## TlMn2S4 (thallium manganese sulfide) (space group P2/m)
DFT-r2SCAN results
mean atomic volume: 22.7 Å3/atom

## CaB2C6 (space group Cccm)
r2SCAN+rVV10 results
mean atomic volume: 11.4 Å3/atom

## Hg2SnSiAs4 (space group I-4)
r2SCAN+rVV10 results
mean atomic volume: 25.9 Å3/atom

## Sc2HfSe4 (space group C2/m)
DFT-r2SCAN results
mean atomic volume: 22.4 Å3/atom

## CdZn4Te4S (space group Imm2)
r2SCAN+rVV10 results
mean atomic volume: 27.4 Å3/atom

## AuTa3O8 (gold tantalum oxide) (space group Ibam)
DFT-r2SCAN results
mean atomic volume: 11.1 Å3/atom

## LaNiGe2 (space group Cmcm)
DFT-r2SCAN results
mean atomic volume: 19.3 Å3/atom

## BaMgTe2 (space group Pnma)
r2SCAN+rVV10 results
mean atomic volume: 34.8 Å3/atom

## ZrNbSi (zirconium niobium silicide) (space group Pnma)
DFT-r2SCAN results
mean atomic volume: 18.1 Å3/atom

## ZrSiTe (space group P4/nmm)
r2SCAN+D4 results
mean atomic volume: 22.6 Å3/atom
lab value: volume 21.66 Å³/atom (295 K, diffraction)

## Mg2ZnO3 (magnesium zinc oxide) (space group P-3m1)
DFT-r2SCAN results
mean atomic volume: 9.4 Å3/atom

## Sr2CuTeO6 (space group I4/m)
r2SCAN+U results
mean atomic volume: 12.6 Å3/atom
lab value: volume 12.49 Å³/atom (diffraction)

## Nb2Ru5SiB2 (space group P4/mbm)
DFT-r2SCAN results
mean atomic volume: 12.5 Å3/atom

## RbRuF6 (space group R-3m)
DFT-r2SCAN results
mean atomic volume: 16.2 Å3/atom

## ScInS3 (space group R3c)
DFT-r2SCAN results
mean atomic volume: 21.8 Å3/atom

## Ga4Bi3As (space group I-42m)
r2SCAN+rVV10 results
mean atomic volume: 29.0 Å3/atom

## ScRuSi (scandium ruthenium silicide) (space group P-62m)
DFT-r2SCAN results
mean atomic volume: 15.3 Å3/atom

## Zn2TeS (space group I-42d)
r2SCAN+rVV10 results
mean atomic volume: 23.4 Å3/atom

## RbIF4 (space group I4/mcm)
r2SCAN+rVV10 results
mean atomic volume: 20.4 Å3/atom

## Y2ZrO5 (yttrium zirconium oxide) (space group Cmc21)
DFT-r2SCAN results
mean atomic volume: 15.7 Å3/atom

## SrSb3O6 (space group R-3)
DFT-PBEsol results
mean atomic volume: 14.8 Å3/atom

## intermetallic CoIr2 (space group Immm)
DFT-r2SCAN results
mean atomic volume: 13.2 Å3/atom

## AgZn2AlSe4 (silver zinc aluminum selenide) (space group I-4)
DFT-HSE06 results
mean atomic volume: 23.9 Å3/atom

## DyICl2 (space group Cmcm)
r2SCAN+rVV10 results
mean atomic volume: 27.6 Å3/atom